First-principles data

Crystal  Space group  System  experiment  Method  Remark  Result
C1 Re2 Si1 Y1  Cmcm, orthorhombic  [001]–[010] shear strain: +4.5%  -  PET-MAD-S 1.6 (machine-learned potential)  -  strain energy 8.131 meV atom⁻¹; shear stress 3.763 GPa
Na1 O3 Ta1  R3c, rhombohedral  -  -  PBEsol  -  polycrystalline shear modulus in the Voigt-Reuss-Hill approximation 67.68 GPa; VRH Young's modulus 174.3 GPa; elastic stiffness c11 258.9 GPa; elastic stiffness c12 69.49 GPa; elastic stiffness c13 84.49 GPa; elastic stiffness c33 235.7 GPa
Si2 V1  Cmcm, orthorhombic  -  -  WC  -  density of states within about 0.2 eV of the Fermi energy 0.562 states/eV per atom
Ba1 Bi1 Cl8 La1  C2, monoclinic  [010] axis strained by +2%, remaining dimensions unchanged  -  PBEsol  doubtful  conduction-band effective mass 1.10 m_e
Al2 B2 Ga1 N5  R3m, rhombohedral  12% unlike-species pairs, R3m ordering  -  r2SCAN  -  theoretical energy gap 2.96 eV
Al3 Ga3 P5 Sb1  P3m1, trigonal  -  -  PBE  -  crystallographic density Dx 3.526 g/cm^3; nearest-neighbor distance averaged over all atoms 2.409 Å; a 3.961 Å; cell parameter along the c axis 19.64 Å; mean bond length between the P site and its 4 nearest neighbours 2.408 Å
In2 Li1 Ru1  Fm-3m, cubic  (110)-plane biaxial strain: +4.5%, cell clamped out of plane  -  PBE  doubtful: the differences between the cells may be largely numerical noise or rounding; without LO-TO splitting  top zone-centre optical mode 307 cm^-1
ordered SnS1.75Se0.25  P3m1, trigonal  -  -  PBE+D3(BJ)  -  conduction-band effective mass 0.38 m_e
willemite-II Si3N4  I-43d, cubic  [001]–[110] shear strain: +2.25%  -  GFN1-xTB (tight binding)  -  strain energy 2.150 meV atom⁻¹; shear stress 2.946 GPa
TaNbMo4P6  Cm  -  -  PET-OMAD-S (machine-learned potential)  -  polycrystalline shear modulus in the Voigt-Reuss-Hill approximation 109.3 GPa; VRH Young's modulus 278.5 GPa; Poisson's ratio from the Hill-averaged bulk and shear moduli 0.274; aggregate compressional wave velocity VP 6.612 km s⁻¹; shear sound speed (polycrystalline) 3.688 km s⁻¹; ΘD (elastic) 501.1 K
ordered In0.5Ga0.5N  P-4m2, tetragonal  -  In0.5Ga0.5N (alloy, wurtzite, P63mc): band gap 1.75 eV (film, 295 K, optical absorption)  HSE06@PBE  -  theoretical energy gap 1.15 eV
ordered GeS0.5Se1.5  C2, monoclinic  -  -  PBEsol  -  cell volume per atom 26.0 A^3/atom